Within LDA, Zr₃Ru₂NiGa₃ in P6̄2m is found to have a density of states within about 0.2 eV of the Fermi energy of 0.631 states/eV per atom. NbCo₂Cu in Fm3̄m (+1.5% biaxial strain in the (001) plane, other dimensions held) was studied in AM05, where its density of states within about 0.2 eV of the Fermi energy equals 0.395 states/eV per atom, its Fermi velocity averaged over the Fermi surface equals 3.399 10⁵ m/s, its E_strained − E_unstrained equals 7.790 meV per atom and its average in-plane stress (tensile positive) equals 6.455 GPa. Within LDA, BaPtSn₃ in I4mm is found to have a density of states within about 0.2 eV of the Fermi energy of 0.322 states/eV per atom. Mn₂CoSn in F4̄3m was studied in revTPSS, where its density of states within about 0.2 eV of the Fermi energy equals 1.050 states/eV per atom, its Fermi velocity averaged over the Fermi surface equals 2.481 10⁵ m/s, its spin polarization ratio near the Fermi energy equals -57.39 % and its highest spin magnetic moment among all atomic sites equals 3.418 μB. Within LDA, CoBi in P6₃/mmc is found to have a density of states within about 0.2 eV of the Fermi energy of 0.759 states/eV per atom, a Fermi velocity averaged over the Fermi surface of 4.482 10⁵ m/s, a G_H of 66.77 GPa, a Young's modulus (Voigt–Reuss–Hill average) of 172.3 GPa, an elastic tensor component C11 of 204.9 GPa and an elastic tensor component C12 of 97.35 GPa. HfPdSi in C2/m was studied in SCAN, where its density of states within about 0.2 eV of the Fermi energy equals 0.357 states/eV per atom. InGa₂PSb₂ in P3m1 (at 4 GPa) was studied in HSE06, where its density of states within about 0.2 eV of the Fermi energy equals 0.043 states/eV per atom. Within PBEsol, TaNbWMo in P4mm is found to have a density of states within about 0.2 eV of the Fermi energy of 0.601 states/eV per atom, a Fermi velocity averaged over the Fermi surface of 7.218 10⁵ m/s, a G_H of 86.03 GPa, a Young's modulus (Voigt–Reuss–Hill average) of 231.3 GPa, an elastic tensor component C11 of 402.6 GPa and an elastic tensor component C12 of 171.8 GPa. As measured, TaNbWMo (alloy, Im-3m) has a Young's modulus of 220 GPa (296 K, static compression test).